[PET-OMat-S (machine-learned potential)] tetragonal Ni₃CoSe₂S₂ [#111], 2:2 superlattice: bulk modulus = 38 GPa
[vdW-DF3-opt1] C15 TaV2 [Fd-3m]: bulk modulus = 211 GPa; vs measured: bulk modulus = 194 GPa (resonant ultrasound spectroscopy)
[SevenNet-l3i5 (machine-learned potential)] monoclinic ZrHfCSi [#6]: bulk modulus = 155 GPa
[PET-OMat-S (machine-learned potential)] tetragonal VGd₂AsO₈ [#119], 1:1 superlattice: bulk modulus = 116 GPa
[PET-OMat-S (machine-learned potential)] monoclinic RuMnAs₂P₂ [#3], 2:2 superlattice: bulk modulus = 155 GPa
[r2SCAN] hexagonal Ga₂AuPdZr₂ [#187], 1:1 superlattice: bulk modulus = 136 GPa
[EAM (force field)] cubic Mg₃Pt [#221]: bulk modulus = 60 GPa
[PET-MAD-S 1.6 (machine-learned potential)] aluminium nitride: bulk modulus = 193 GPa; vs measured: bulk modulus = 207.9 GPa (hexagonal)
[GFN1-xTB (tight binding)] trigonal GaInAs₂ [#156], 2:2 superlattice: bulk modulus = 58 GPa
[EAM (force field)] monoclinic Ni₂Co₃Fe₃ [#13], 2:2 superlattice: bulk modulus = 153 GPa
[PET-OMAD-S (machine-learned potential)] orthorhombic Au₂Ag₂Pd [#47], 1:1 superlattice: bulk modulus = 148 GPa
[PET-MAD-S 1.6 (machine-learned potential)] AgHfZrPd [P4mm]: bulk modulus = 111 GPa
[rVV10] 1T-palladium ditelluride: bulk modulus = 56 GPa; vs measured: bulk modulus = 62.9 GPa (trigonal layered CdI2-type, powder, 300 K, high-pressure XRD)
[MACE-MPA-0 (machine-learned potential)] tetragonal MnV₂Zr [#123]: bulk modulus = 164 GPa
[PET-MAD-S 1.6 (machine-learned potential)] trigonal CVMo [#164], 2:2 superlattice: bulk modulus = 233 GPa
[PET-OMat-S (machine-learned potential)] monoclinic Au₄Pd₄PtBa₃ [#3], 2:2 superlattice: bulk modulus = 80 GPa